Simulation summary

Q: What does SevenNet-0 (machine-learned potential) give for monoclinic Pd4AuSn [#12] (-0.75% uniaxial strain along [001])?
A: The elastic strain energy is 0.139 meV per atom and the uniaxial normal stress (compression negative) is -0.389 GPa.

Task: estimate the PBEsol result for orthorhombic Fr3CsPt2H4 [#38] (+1.5% biaxial strain in the (100) plane).
Answer: volume 26.4 Å^3/atom

Q: What does r2SCAN give for rhombohedral Ta2Ni3Ir [#166]?
A: The volume is 13.4 Å^3/atom.

Task: estimate the r2SCAN result for tetragonal Rb2SrMgSb2 [#115] (remark: doubtful).
Answer: hole effective mass (harmonic mean over directions) 2.405 m₀

Q: What does Stillinger-Weber (force field) give for HgZn3Te4 [P3m1]?
A: The volume is 29.6 Å^3/atom.

Q: What does HSE06 give for Cd3Hg3S4Se2 [P3m1]?
A: The volume is 27.0 Å^3/atom.

Task: estimate the optB86b-vdW result for tetragonal PbSiGe6 [#82] (+1% biaxial strain in the (001) plane).
Answer: DOS within ~0.2 eV of E_F 0.053 states/eV per atom, elastic strain energy 1.492 meV per atom and average in-plane stress (tensile positive) 0.912 GPa

Q: What does r2SCAN give for Ag2GaTlO4 [P-3m1]?
A: The calculated bandgap energy is 0.00 eV.

Q: What does HISS give for tetragonal LiFeF4 [#82]?
A: The volume is 25.1 Å^3/atom.

Task: estimate the vdW-DF2 result for L12 Pd3Sn [Pm-3m] (+3.6% biaxial strain in the (001) plane).
Answer: elastic strain energy 16.04 meV per atom and average in-plane stress (tensile positive) 3.716 GPa

Task: estimate the OFR2 result for hexagonal Mn2N [#194].
Answer: DOS within ~0.2 eV of E_F 0.866 states/eV per atom

Q: What does r2SCAN give for Ag2GeS2Te [Cmc21] (+4.5% shear strain between [010] and [001]) (remark: without LO-TO splitting)?
A: The highest Γ-point phonon frequency is 394 1/cm.

Task: estimate the LDA (VWN) result for cubic LuAg2In [#225] (on the lattice of ScAg2In).
Answer: DOS within ~0.2 eV of E_F 0.337 states/eV per atom and average electron speed at the Fermi level 7.753 10⁵ m/s

Task: estimate the PBEsol result for orthorhombic Ca4TeSeF4 [#65] (remark: doubtful: it relaxed to a cell whose proportions differ from the given one's by over 8%).
Answer: volume 18.1 Å^3/atom

Q: What does r2SCAN give for tetragonal Hf4TaW3Si4 [#121] (-2.25% biaxial strain in the (001) plane)?
A: The elastic strain energy is 23.67 meV per atom and the average in-plane stress (tensile positive) is -10.55 GPa.

Task: estimate the optB86b-vdW result for HfAuZn2 [F-43m] (on the lattice of HfPdZn2).
Answer: calculated bandgap energy 0.00 eV

Q: What does DD-RSH-CAM+SOC give for monoclinic BaYBS4 [#12] (on the lattice of BaBiBS4)?
A: The calculated minimum vertical band gap is 3.372 eV.

Task: estimate the r2SCAN result for monoclinic CsK2Ag3C6 [#12] (remark: doubtful).
Answer: m_e* 0.53 m₀

Task: estimate the PBEsol result for tetragonal Fe3Ni4Ga [#123].
Answer: volume 11.0 Å^3/atom

Task: estimate the PET-OMAD-S (machine-learned potential) result for rhombohedral In4As3Sb [#160] (-1% biaxial strain in the (0001) plane).
Answer: elastic strain energy 1.883 meV per atom and average in-plane stress (tensile positive) -1.018 GPa

Q: What does HSE12 give for tetragonal Rb2TeO2F4 [#87] (-0.8% uniaxial strain along [001])?
A: The calculated bandgap energy is 5.85 eV.

Q: What does PET-OMat-S (machine-learned potential) give for hexagonal Pd2Ni3In3 [#189]?
A: The formation enthalpy is -0.14 eV/atom.

Task: estimate the PBEsol result for Li2MgBrCl3 [Amm2].
Answer: ε_s 9.6

Task: estimate the vdW-DF3-opt2 result for Pd2CuIn [P4/mmm].
Answer: calculated bandgap energy 0.00 eV

Q: What does HSE06+D3 give for gamma-H4NBr [#129] (+0.75% uniaxial strain along [100])?
A: The volume is 11.2 Å^3/atom.
As measured, unstrained H4NBr (P4/nmm) has a volume of 11.70 Å³/atom (diffraction).

Task: estimate the r2SCAN+D3(BJ) result for tetragonal BaAu2O4 [#88].
Answer: calculated bandgap energy 1.86 eV

Task: estimate the HSE06+BSE result for monoclinic Ca2Ti3O8 [#12] (at 15 GPa).
Answer: exciton binding energy (lowest direct state) 0.902 eV, lowest bright exciton energy 3.872 eV and index of refraction at 589 nm (excitons included) 2.244

Task: estimate the HSE06 result for anticotunnite Li2O.
Answer: calculated minimum vertical band gap 7.522 eV

Task: estimate the HSE03 result for rhombohedral CdTlAs3O6 [#146] (remark: without LO-TO splitting).
Answer: highest Γ-point phonon frequency 831 1/cm

Q: What does PBEsol give for Ti6BAs2 [P-62m]?
A: The DOS within ~0.2 eV of E_F is 0.390 states/eV per atom, the VRH shear modulus G is 106.7 GPa, the E_Hill is 262.1 GPa, the C11 is 310.1 GPa, the C12 is 98.44 GPa and the C13 is 95.09 GPa.

Task: estimate the PET-MAD-S 1.6 (machine-learned potential) result for Sr2RuCuSi2 [P-4m2].
Answer: VRH shear modulus G 21.55 GPa, E_Hill 50.07 GPa, C11 96.29 GPa, C12 13.52 GPa, C13 21.42 GPa and C33 15.18 GPa

Task: estimate the r2SCAN result for tetragonal ZrZnSn2 [#123] (at 1.5 GPa).
Answer: unit-cell parameter a 4.474 angstrom, c-axis lattice parameter 4.145 angstrom, density 7.885 g/cc, mean nearest-neighbour distance 3.050 angstrom and ⟨d_NN⟩ (Sn site, 12-fold coordination) 3.088 angstrom